Computed values

1. AlLaBi2O6 [No. 146]: GGA-PBEsol median energy of the optical transitions 5.762 eV
2. ordered TiSe1.5Te0.5 [No. 160]: HSE06 hybrid DFT (remark: doubtful: it includes the strain energy of another functional's geometry) formation energy -1.0 eV per atom
3. Ga4Ca2SrO9 [No. 155]: GGA-PBEsol (remark: doubtful) hole mass (harmonic mean over directions) 1.651 m_e
4. BaLi4Sb2 [R-3m], +2.25% shear strain between [0001] and [11-20]: PET-OMat-S+D3(BJ) (machine-learned potential) energy relative to the unstrained cell 0.668 meV/atom, shear stress 0.394 GPa
5. titanium diselenide [No. 186], (0001) in-plane biaxial strain of -2%: r2SCAN+D3(BJ) volume 22 Å³ per atom [lab value: unstrained TiSe2 (P-3m1): volume = 21.80 Å³/atom (diffraction)]
6. HfSrF6 [No. 148]: HSE06+BSE binding energy of the lowest direct exciton 3.323 eV, energy of the lowest bright exciton 6.696 eV, refractive index at 589 nm with excitons 1.444
7. InHgCsF6 [No. 149]: OFR2 mean electron effective mass 0.71 electron masses
8. GaIn2As3 [No. 12], (001) in-plane biaxial strain of +1%: vdW-DF-cx density of states within about 0.4 eV of the Fermi level 0.318 states/eV per atom
9. B2 iron monosilicide: GGA-PBEsol bulk modulus 261 GPa [lab value: bulk modulus = 225 GPa (powder, experimental equation of state to 67 GPa)]
10. TlSnAgS3 [No. 63], (001) in-plane biaxial strain of -1.6%: GGA-PBEsol onset of strong absorption (10 per μm) 1.352 eV, reflectance at 589 nm 46.89 %, refractive index at 589 nm 4.617, refractive index at 193 nm 1.370, extinction coefficient at 193 nm 1.961
11. V2Nb2CN [P3m1]: OFR2 density of states within about 0.2 eV of the Fermi level 0.473 states/eV per atom
12. Re2WS4Se2 [No. 187]: mBEEF (remark: doubtful) spin polarisation near the Fermi level 23.71 %, largest spin moment on one atom 0.447 μB
13. In5Au3Ag3Cu [No. 156]: GGA-PBEsol formation energy 0.0 eV per atom
14. HfRb4Te4 [No. 121]: HSE06 hybrid DFT calculated smallest direct gap 2.927 eV
15. AgCaAsS4 [No. 5]: r2SCAN meta-GGA mean electron effective mass 1.31 electron masses
16. C18H8N4Te2 [No. 12], (001) in-plane biaxial strain of +1%: r2SCAN+D3(BJ) lattice constant a 11.14 Å, lattice constant b 19.12 Å, lattice constant c 3.337 Å, density 2.523 g/cm³, mean distance to the nearest neighbour 1.273 Å, shortest distance from N to its first shell of neighbours 1.303 Å